Mn₈Ge [I4/mmm] by BEEF-vdW => electronic density of states near the Fermi level (within about 0.2 eV) 1.323 states/eV per atom
Ti₅Mo₄ [P3̄m1], -2.4% isotropic strain within the (101̄0) plane by HSE06 => computed energy band gap 0.00 eV
Au₆BBi₂ [Fm3̄m] by PET-OMat-S (machine-learned potential) => heat of formation 0.15 eV atom⁻¹
Mg₄Co₈Al₃Si [Pm3̄m] by SevenNet-l3i5 (machine-learned potential) => B0 152 GPa
Ca₂HfS₄ [Pbam], using the Sr₂HfS₄ cell parameters by mBEEF => CBM effective mass 0.67 m0
MoSiC₂ [P4̄m2], under 5 GPa pressure by LDA => electronic density of states near the Fermi level (within about 0.2 eV) 0.673 states/eV per atom, mean Fermi velocity ⟨vF⟩ 3.926 10⁵ m/s
CaLaCo₄As₄ [P4/mmm] by vdW-DF-cx => volume per atom 16.7 Å^3/atom
D019 Ti₃Sn [P6₃/mmc], -2% isotropic strain within the (0001) plane by PBEsol (remark: doubtful: the average over energy may be far from the value at the Fermi level itself, and can even change the other way) => electronic density of states near the Fermi level (within about 0.2 eV) 1.069 states/eV per atom
CsGdS₂ [P6₃/mmc] by HSE06 => maximum spin magnetic moment on a single atom 6.864 μB
PdGe [F4̄3m] by mBEEF => electronic density of states near the Fermi level (within about 0.2 eV) 0.455 states/eV per atom, mean Fermi velocity ⟨vF⟩ 9.323 10⁵ m/s, energy difference ΔE with respect to the Pnma phase 486.1 meV per atom
USrO4 [R-3m] by PBEsol => computed energy band gap 2.08 eV
GdNi2P2 [I4/mmm] by MACE-MPA-0 (machine-learned potential) => volume per atom 14.4 Å^3/atom
BaCuTe2 [P4/nmm] by v2-sregTM => computed energy band gap 0.00 eV
ScAuAg [I4mm] by MACE-MPA-0 (machine-learned potential) => single-crystal elastic constant C44 55.12 GPa, Voigt-Reuss-Hill Poisson ratio ν_VRH 0.307
La₄AsPTe₂ [Pmm2], -3% equibiaxial strain in (001), other strain components zero by r2SCAN => ⟨dNN⟩ 2.980 angstrom, distance from arsenic to the closest atom in its first coordination shell 2.954 angstrom, maximum distance from As to its first-shell neighbors 3.070 angstrom
Hf₂Ge [I4/mcm], +1.6% equibiaxial strain in (110), other strain components zero by PBEsol => computed energy band gap 0.00 eV [lab value: unstrained Hf2Ge (I4/mcm): band gap = 0 eV (metallic, no gap)]
CrNiAl2 [P4/mmm] by r2SCAN => electronic density of states near the Fermi level (within about 0.2 eV) 0.417 states/eV per atom, mean Fermi velocity ⟨vF⟩ 4.661 10⁵ m/s, near-EF spin polarization -24.61 %, maximum spin magnetic moment on a single atom 2.475 μB
Ta₄RhSi [I422] by MACE-MPA-0 (machine-learned potential) => lowest ω_opt(Γ) (< 0 if imaginary) 84.62 1/cm
TiSnS₄ [P2/m] by r2SCAN+rVV10 => electronic density of states near the Fermi level (within about 0.2 eV) 0.091 states/eV per atom
Rb₂K₂SnBi₂ [R3̄m] by MACE-MPA-0 (machine-learned potential) => volume per atom 52.0 Å^3/atom
CsYHgSe3 [Cmcm], +1.5% uniaxial strain along [010] by HSE06 => maximum distance from Cs to its first-shell neighbors 4.264 angstrom, mean strain normal to the load axis -0.189 %
CaAl₂Te₄ [I422] by r2SCAN+rVV10 => computed minimum direct band gap 1.807 eV
SnGe₆Se₃S₂Te₂ [Imm2], under 4 GPa pressure by r2SCAN => maximum distance from S to its first-shell neighbors 3.020 angstrom, change in cell volume -8.801 %
Rh₃Co₄Pt [Pmm2] by mBEEF => net spin moment 1.27 μ_B/atom
MgCd₃ZnS₃Se₂ [P1], P1 ordering, 45% unlike pairs by HISS (remark: doubtful: it includes the strain energy of another functional's geometry) => relative energy vs. the Cm ordering with 37% heteroatomic pairs -8.219 meV per atom
K₂PdO₂ [Immm] by PBEsol => polycrystalline shear modulus in the Voigt-Reuss-Hill approximation 19.92 GPa, Hill-averaged Young's modulus 53.95 GPa, Voigt-Reuss-Hill Poisson ratio ν_VRH 0.354, longitudinal sound velocity vl (polycrystalline) 4.418 km s⁻¹, S-wave velocity of the polycrystalline material 2.100 km s⁻¹
AuHg₂AlSe₄ [I4̄2m] by PET-OMat-S (machine-learned potential) => volume per atom 27.8 Å^3/atom
PtAgCuAl [Pmmm] by PBEsol => heat of formation -0.38 eV atom⁻¹
RhIn3 [P42/mnm], +1.5% biaxial strain in the (110) plane by r2SCAN => electronic density of states near the Fermi level (within about 0.4 eV) 0.337 states/eV per atom, ΔE vs. the undeformed cell 4.806 meV per atom, average in-plane stress (tensile positive) 2.232 GPa
Sr₁₂Si₃GeO₄ [Pm], +3% uniaxial deformation along [001] by r2SCAN => directionally averaged hole effective mass (harmonic mean) 0.219 m0, ΔE vs. the undeformed cell 4.832 meV per atom, applied uniaxial stress (σ > 0 for tension) 1.985 GPa
SrAs₂Se₃S [P1], P1 ordering, 54% unlike pairs by r2SCAN => unit-cell parameter a 5.768 angstrom, unit-cell edge length b 6.134 angstrom, c-axis lattice parameter 6.271 angstrom, mass density 4.154 g/cc, ⟨dNN⟩ 2.418 angstrom
C4O6 [P21/c] by HSE06+D3(BJ) => computed energy band gap 4.90 eV